{"formula": "ThCdNAs", "sg": "R-3m", "xc": "revPBE0+SOC", "lowest Γ-point phonon frequency excluding acoustic modes (imaginary reported as negative) [cm⁻¹]": 64.12}
{"formula": "Mg4HfGeO8", "sg": "F-43m", "xc": "revTPSS", "me* [m_0]": 0.33}
{"formula": "Sr5CaAg4Hg2", "sg": "C2/m", "case": "on the lattice of Sr5CaAg4Zn2", "xc": "LDA", "average DOS within approximately ±0.4 eV of the Fermi level [states/eV per atom]": 0.671}
{"formula": "LaYTl2Te4", "sg": "P2/m", "xc": "BEEF-vdW", "E_form [eV per atom]": -1.13}
{"formula": "TaHfMoS6", "sg": "P3m1", "xc": "HSE06+D3(BJ)", "remark": "doubtful: it includes the strain energy of another functional's geometry", "E_form [eV per atom]": -1.21}
{"formula": "SrCuGe", "sg": "P6_3/mmc", "case": "+0.8% biaxial strain in the (11-20) plane", "xc": "PET-MAD-S 1.6 (machine-learned potential)", "volume [A^3/atom]": 23.5}
{"formula": "RbCO3", "sg": "R-3c", "xc": "r2SCAN", "E_form [eV per atom]": -1.43}
{"formula": "CdZn3Se2Te2", "sg": "Cm", "case": "+2.4% biaxial strain in the (001) plane", "xc": "r2SCAN", "E(ε) − E(0) [meV per atom]": 7.311, "mean biaxial stress (tension positive) [GPa]": 1.759}
{"formula": "Ta2MoPt", "sg": "Fm-3m", "xc": "HSE06", "lowest Γ-point phonon frequency excluding acoustic modes (imaginary reported as negative) [cm⁻¹]": 114.7}
{"formula": "MgTe", "sg": "R3m", "measured": "MgTe (P63mc): volume = 32.42 Å³/atom (diffraction)", "xc": "PBEsol", "volume [A^3/atom]": 33.4}
{"formula": "Sr2IrPdN2", "sg": "Pmmm", "xc": "r2SCAN", "E_form [eV per atom]": -0.67}
{"formula": "CsRbGe2F6", "sg": "Pm", "xc": "r2SCAN", "remark": "doubtful", "me* [m_0]": 3.21}
{"formula": "BeCdO2", "sg": "I-42d", "case": "-1% uniaxial strain along [100]", "xc": "DD-PBE0", "theoretical E_gap [eV]": 3.22}
{"formula": "SrYRu2Ge2", "sg": "P4mm", "case": "on the lattice of SrCaRu2Ge2", "xc": "r2SCAN", "theoretical E_gap [eV]": 0.00}
{"formula": "LuCuSi", "sg": "P63mc", "xc": "r2SCAN", "E_form [eV per atom]": -0.70}
{"formula": "RbHS", "sg": "I4/m", "xc": "r²SCAN+D3(BJ)", "theoretical minimum vertical band gap [eV]": 4.088}
{"formula": "AlBN2", "sg": "Pm", "xc": "rev-vdW-DF2", "remark": "without LO-TO splitting", "top zone-centre optical mode [cm⁻¹]": 1388}
{"formula": "Cs2GeCl5I", "sg": "I4mm", "case": "+1.5% biaxial strain in the (110) plane, other dimensions held", "xc": "r2SCAN", "ε(0)": 6.8}
{"formula": "BaMgZnGa2", "sg": "I-4m2", "xc": "HSE06", "average DOS within approximately ±0.2 eV of the Fermi level [states/eV per atom]": 0.387}
{"formula": "Cs2Rb2HFBr2", "sg": "P2/m", "xc": "PBEsol+D3(BJ)", "remark": "doubtful: it includes the strain energy of another functional's geometry", "E_form [eV per atom]": -1.72}
{"formula": "ordered MgS0.5Te0.5", "sg": "R3m", "case": "+3% biaxial strain in the (0001) plane", "xc": "PET-MAD-S 1.6 (machine-learned potential)", "average lattice thermal conductivity at 300 K [W m⁻¹ K⁻¹]": 10.50, "κph(300 K) perpendicular to the c axis [W m⁻¹ K⁻¹]": 11.39, "c-axis lattice thermal conductivity at 300 K [W m⁻¹ K⁻¹]": 8.710, "orientation-averaged phonon thermal conductivity at 300 K for isotopically pure material [W m⁻¹ K⁻¹]": 11.09}
{"formula": "NaLiAu2Pb2Te4", "sg": "P2", "case": "-1% uniaxial strain along [100]", "xc": "PBEsol", "lowest Γ-point phonon frequency excluding acoustic modes (imaginary reported as negative) [cm⁻¹]": 26.63}
{"formula": "VZrSnSe6", "sg": "R3", "xc": "rVV10", "bulk modulus [GPa]": 34}
{"formula": "LuCo4Au", "sg": "F-43m", "xc": "HSE06", "remark": "without LO-TO splitting", "top zone-centre optical mode [cm⁻¹]": 291}
{"formula": "MoAl2Cu", "sg": "P4/mmm", "xc": "PET-OMat-S (machine-learned potential)", "E_form [eV per atom]": -0.11}
{"formula": "CsRbV2As4", "sg": "F-43m", "xc": "PET-MAD-S 1.6 (machine-learned potential)", "lowest Γ-point phonon frequency excluding acoustic modes (imaginary reported as negative) [cm⁻¹]": -38.17}
{"formula": "AgCu3Al2", "sg": "P3m1", "xc": "PET-OMat-S (machine-learned potential)", "lowest Γ-point phonon frequency excluding acoustic modes (imaginary reported as negative) [cm⁻¹]": 34.21}
{"formula": "CaYZn4", "sg": "Immm", "xc": "HISS", "remark": "without LO-TO splitting", "top zone-centre optical mode [cm⁻¹]": 209}
{"formula": "Hg4SSeTe2", "sg": "R3m", "case": "on the lattice of Cd4SSeTe2", "xc": "r2SCAN", "mean nearest-neighbour (NN) spacing [angstrom]": 2.679, "average nearest-neighbor distance at the 4-coordinate Hg site [angstrom]": 2.725}
{"formula": "Sr2RuBO6", "sg": "Fm-3m", "xc": "SevenNet-0 (machine-learned potential)", "remark": "not the ground state", "E_form [eV per atom]": -1.70}
{"formula": "KClF2", "sg": "P6_3/mmc", "xc": "r2SCAN", "me* [m_0]": 1.33}
{"formula": "MoPt", "sg": "P4/mmm", "xc": "r2SCAN", "remark": "without LO-TO splitting", "top zone-centre optical mode [cm⁻¹]": 187}